{"formula": "AlB3N4", "sg": "P-43m", "xc": "DFT-PBE", "hole effective mass (harmonic mean over directions) [m₀]": 0.653}
{"formula": "wurtzite ZnTe", "sg": "P63mc", "xc": "PET-OMAD-S (machine-learned potential)", "mean atomic volume [Å³/atom]": 28.0, "measured": "volume = 27.59 Å³/atom (diffraction)"}
{"formula": "tetragonal zirconia", "case": "at 2.5 GPa", "xc": "DFT-PBEsol", "cell length a [angstrom]": 3.573, "cell parameter along the c axis [angstrom]": 5.146, "volumetric mass density [g/cm³]": 6.230, "mean nearest-neighbour (NN) spacing [angstrom]": 2.073, "minimum first-shell coordination distance d_min of O [angstrom]": 2.073, "maximum distance from O to its first-shell neighbors [angstrom]": 2.073, "measured": "ZrO2 (tetragonal, P42/nmc) at ambient pressure: a = 5.11 Å (face-centred fluorite-type cell), density = 6.1 g/cm³"}
{"formula": "rock-salt strontium oxide", "sg": "Fm-3m", "case": "+0.75% isotropic strain within the (001) plane", "xc": "GLLB-SC", "remark": "doubtful", "hole effective mass (harmonic mean over directions) [m₀]": 1.092}
{"formula": "ordered Al0.5Ga0.5P", "sg": "P-4m2", "xc": "DFT-PBEsol", "volumetric mass density [g/cm³]": 3.246, "mean nearest-neighbour (NN) spacing [angstrom]": 2.361, "average bond length from Al to its 4 closest atoms [angstrom]": 2.363, "average bond length from Ga to its 4 closest atoms [angstrom]": 2.361}
{"formula": "β′-CuZn", "xc": "DFT (LDA)", "mean atomic volume [Å³/atom]": 11.9, "measured": "volume = 12.77 Å³/atom (diffraction)"}
{"formula": "InAl3P4", "sg": "P-43m", "case": "on the lattice of InAl3As4", "xc": "DFT-PBEsol", "mean nearest-neighbour (NN) spacing [angstrom]": 2.487, "avg. NN distance at the P site (4 neighbors) [angstrom]": 2.503}
{"formula": "BN", "sg": "F-43m", "case": "-2% biaxial strain in the (110) plane", "xc": "HSE06@PBE", "calculated lowest direct bandgap [eV]": 10.40, "measured": "BN (hexagonal (layered), P63/mmc): smallest direct gap = 6.42 eV (film, 300 K, photocurrent excitation spectroscopy)"}
{"formula": "palladium", "sg": "Fm-3m", "case": "+2.4% [001] uniaxial strain, lateral dimensions fixed", "xc": "DFT-PBEsol", "electron-phonon resistivity at 300 K [micro-ohm cm]": 9.2, "measured": "unstrained Pd (fcc, Fm-3m): resistivity = 10.2 μΩ cm (298 K)"}
{"formula": "AgAl3Cu", "sg": "P3m1", "xc": "SevenNet-l3i5 (machine-learned potential)", "bulk modulus [GPa]": 85}
{"formula": "ordered AlP0.5As0.5", "sg": "P-4m2", "case": "+1.5% isotropic strain within the (001) plane", "xc": "DFT-PBEsol", "bulk modulus [GPa]": 75}
{"formula": "C2HfTa", "sg": "P4/mmm", "case": "superlattice with a 1 + 1 repeat", "xc": "DFT-r2SCAN", "Debye temperature from elastic wave velocities [K]": 579.0}
{"formula": "AlCu2Li", "sg": "Fm-3m", "xc": "DFT-r2SCAN", "mean density of states in a window of roughly ±0.2 eV centred on EF [states/eV per atom]": 0.263, "average Fermi velocity [10⁵ m/s]": 11.55}
{"formula": "GeMgO2", "sg": "R-3m", "xc": "DFT-PBEsol", "hole effective mass (harmonic mean over directions) [m₀]": 0.489, "modulus of rigidity (Hill average) [GPa]": 63.78, "modulus of elasticity (Hill average) [GPa]": 165.8, "elastic modulus C11 [GPa]": 215.4, "elastic modulus C12 [GPa]": 78.63}
{"formula": "Sr2ZnN2", "sg": "I4/mmm", "case": "+2.25% biaxial strain in the (001) plane, other dimensions held", "xc": "HSE06@PBE", "calculated electronic band gap [eV]": 1.72}
{"formula": "Zn2SO", "sg": "P-4m2", "xc": "DFT-PBEsol", "volumetric mass density [g/cm³]": 4.887, "mean nearest-neighbour (NN) spacing [angstrom]": 2.092, "average bond length from S to its 4 closest atoms [angstrom]": 2.275, "average bond length from O to its 4 closest atoms [angstrom]": 2.030}
{"formula": "ordered HgSe0.5Te0.5", "sg": "R3m", "xc": "PET-OMAD-S (machine-learned potential)", "lowest zone-centre optic mode frequency (negative when imaginary) [cm⁻¹]": 14.99}
{"formula": "luzonite-type In0.25Ga0.75P", "sg": "P-43m", "xc": "DFT (LDA)", "hole effective mass (harmonic mean over directions) [m₀]": 0.201, "energy relative to the composition-weighted average of InP and GaP in their F-43m forms [meV per atom]": 21.13}
{"formula": "CsCl-type MgPd", "sg": "Pm-3m", "case": "-1% biaxial strain in the (001) plane", "xc": "DFT-r2SCAN", "remark": "doubtful", "average Fermi velocity [10⁵ m/s]": 6.581, "elastic strain energy [meV per atom]": -1.830}
{"formula": "Ca3PbSe4", "sg": "Pm-3m", "xc": "DFT-r2SCAN", "remark": "doubtful: it includes the strain energy of another functional's geometry", "formation energy [eV atom⁻¹]": -1.90}
{"formula": "B2 YZn", "sg": "Pm-3m", "case": "+2% biaxial strain in the (001) plane, other dimensions held", "xc": "DFT-r2SCAN", "basal-plane resistivity due to electron-phonon scattering at 300 K [micro-ohm cm]": 36.71, "phonon-limited resistivity along the c axis at 300 K [micro-ohm cm]": 42.93, "electron-phonon interaction constant lambda": 0.533, "electronic mean free path ℓ at 300 K [nm]": 3.242, "measured": "unstrained YZn (β' (ordered beta-brass type), Pm-3m): resistivity = 30 μΩ cm (single crystal, 298 K, approximate value)"}
{"formula": "Au2PtSc3", "sg": "P-3m1", "xc": "PET-OMAD-S (machine-learned potential)", "formation energy [eV atom⁻¹]": -0.95}
{"formula": "HgTe", "sg": "F-43m", "case": "at 4 GPa", "xc": "DFT-PBEsol", "polycrystalline longitudinal sound velocity [km s⁻¹]": 3.027, "isotropic aggregate VS [km s⁻¹]": 1.200, "Debye temperature from elastic wave velocities [K]": 127.5, "measured": "HgTe (F-43m) at ambient pressure: longitudinal speed of sound = 2.76 km/s (298 K); HgTe (zincblende, F-43m) at ambient pressure: Debye temperature = 143 K (T → 0 limit, from elastic constants, ultrasonic pulse superposition)"}
{"formula": "BeCu", "sg": "R-3m", "xc": "PET-OMAD-S (machine-learned potential)", "mean atomic volume [Å³/atom]": 9.5, "measured": "BeCu (Pm-3m): volume = 9.82 Å³/atom (diffraction)"}
{"formula": "AgAl", "sg": "P2/m", "xc": "DFT-r2SCAN", "cell length a [angstrom]": 4.724, "unit-cell edge length b [angstrom]": 2.879, "cell parameter along the c axis [angstrom]": 7.226, "volumetric mass density [g/cm³]": 6.835, "mean nearest-neighbour (NN) spacing [angstrom]": 2.751, "lattice parameter β (conventional cell) [deg]": 91.04}
{"formula": "CaCd2P2", "sg": "P-3m1", "case": "+1.2% isotropic strain within the (0001) plane", "xc": "DFT-PBEsol", "calculated electronic band gap [eV]": 0.83, "measured": "unstrained CaCd2P2 (P-3m1): band gap = 1.58 eV (powder, photoluminescence)"}
{"formula": "half-Heusler GePtTi", "sg": "F-43m", "xc": "PET-OMAD-S (machine-learned potential)", "polycrystalline longitudinal sound velocity [km s⁻¹]": 4.799, "isotropic aggregate VS [km s⁻¹]": 2.399, "Debye temperature from elastic wave velocities [K]": 310.1}
{"formula": "Hf2N3Ti", "sg": "P-3m1", "xc": "DFT-PBEsol", "formation energy [eV atom⁻¹]": -1.87}
{"formula": "InGaN2", "sg": "R-3m", "xc": "DFT (LDA)", "hole effective mass (harmonic mean over directions) [m₀]": 0.588}
{"formula": "GaF3", "sg": "R-3c", "xc": "PET-OMAD-S (machine-learned potential)", "elastic modulus C44 [GPa]": 62.48, "highest phonon frequency at q = 0 for the cell used in the calculation [cm⁻¹]": 635.9, "Poisson's ratio νH in the Hill approximation": 0.071, "polycrystalline longitudinal sound velocity [km s⁻¹]": 4.642, "isotropic aggregate VS [km s⁻¹]": 3.155, "Debye temperature from elastic wave velocities [K]": 449.3}
{"formula": "TaW", "sg": "P4/nmm", "case": "2 + 2 superlattice", "xc": "DFT-r2SCAN", "mean atomic volume [Å³/atom]": 16.8}
{"formula": "CInTi2 MAX phase", "case": "at 10 GPa", "xc": "DFT-PBE", "mean density of states in a window of roughly ±0.2 eV centred on EF [states/eV per atom]": 0.296}